Q: What does Boltzmann equation in r2SCAN give for RhBO3 (R-3c) (temperature: 300, grain: 20)?
A: The Tr(κL)/3 at 300 K from DFT (r2SCAN) and the Boltzmann transport equation is 63.14 W/mK, the smallest eigenvalue of the κL tensor at 300 K (r2SCAN-BTE) is 58.22 W/mK, the κL anisotropy (max/min) at 300 K from the r²SCAN phonon BTE is 1.13, the mean relative phonon linewidth at 300 K (BTE, r2SCAN) is 0.6 %, the relative coherence contribution to the lattice thermal conductivity at 300 K (BTE, r2SCAN) is 1 % and the r2SCAN κph at 300 K for a crystallite size of 20 nm is 11.7 W/mK.

Q: What does Boltzmann equation in r2SCAN+rVV10 give for Ba2CaLaSb3 (P3c1) (temperature: 300)?
A: The Tr(κL)/3 at 300 K from DFT (r2SCAN) and the Boltzmann transport equation is 0.68 W/mK, the smallest eigenvalue of the κL tensor at 300 K (r2SCAN-BTE) is 0.55 W/mK, the κL anisotropy (max/min) at 300 K from the r²SCAN phonon BTE is 1.71, the mean fractional phonon linewidth ⟨Γ/ω⟩ at T = 300 K from vdW-corrected r²SCAN is 2.1 % and the coherence fraction κC/(κP + κC) at 300 K in vdW-corrected r2SCAN is 32 %.

Q: What does Boltzmann equation in r2SCAN+rVV10 give for LuSCl (Pbcn, orthorhombic) (temperature: 300)?
A: The Tr(κL)/3 at 300 K from DFT (r2SCAN) and the Boltzmann transport equation is 4.71 W/mK, the smallest eigenvalue of the κL tensor at 300 K (r2SCAN-BTE) is 0.36 W/mK, the maximum-to-minimum directional phonon thermal conductivity ratio at 300 K from vdW-corrected r²SCAN is 19.1, the mean fractional phonon linewidth ⟨Γ/ω⟩ at T = 300 K from vdW-corrected r²SCAN is 2.0 % and the relative coherence contribution to the lattice thermal conductivity at 300 K (BTE, r2SCAN) is 8 %.

Q: What does Boltzmann equation in r2SCAN give for K5AuO2I2 (Pbam, orthorhombic) (temperature: 300)?
A: The Tr(κL)/3 at 300 K from DFT (r2SCAN) and the Boltzmann transport equation is 0.90 W/mK, the smallest eigenvalue of the κL tensor at 300 K (r2SCAN-BTE) is 0.83 W/mK, the κL anisotropy (max/min) at 300 K from the r²SCAN phonon BTE is 1.17, the mean relative phonon linewidth at 300 K (r2SCAN) is 4.4 % and the proportion of the phonon thermal conductivity due to interband tunnelling at 300 K in r2SCAN is 18 %.

Q: What does Boltzmann equation in r2SCAN give for xenotime YPO4 (I41/amd) (temperature: 300)?
A: The Tr(κL)/3 at 300 K from DFT (r2SCAN) and the Boltzmann transport equation is 17.26 W/mK.
In the lab, it shows a thermal conductivity of 12.02 W/(m K) (polycrystal, 98% dense, 293 K, from thermal diffusivity and specific heat).

Task: estimate the Boltzmann equation in r2SCAN result for KCu2VS4 (Ama2) (temperature: 300).
Answer: Tr(κL)/3 at 300 K from DFT (r2SCAN) and the Boltzmann transport equation 0.44 W/mK

Task: estimate the Boltzmann equation in r2SCAN result for TlCuZrSe3 (Cmcm) (temperature: 300).
Answer: Tr(κL)/3 at 300 K from DFT (r2SCAN) and the Boltzmann transport equation 1.04 W/mK
In the lab, it shows a thermal conductivity of 0.88 W/(m K) (295 K).

Task: estimate the Boltzmann equation in r2SCAN+rVV10 result for Dy4MgO4Cl6 (R-3m, rhombohedral) (temperature: 300).
Answer: Tr(κL)/3 at 300 K from DFT (r2SCAN) and the Boltzmann transport equation 9.83 W/mK, mean fractional phonon linewidth ⟨Γ/ω⟩ at T = 300 K from vdW-corrected r²SCAN 1.5 % and relative coherence contribution to the lattice thermal conductivity at 300 K (BTE, r2SCAN) 1 %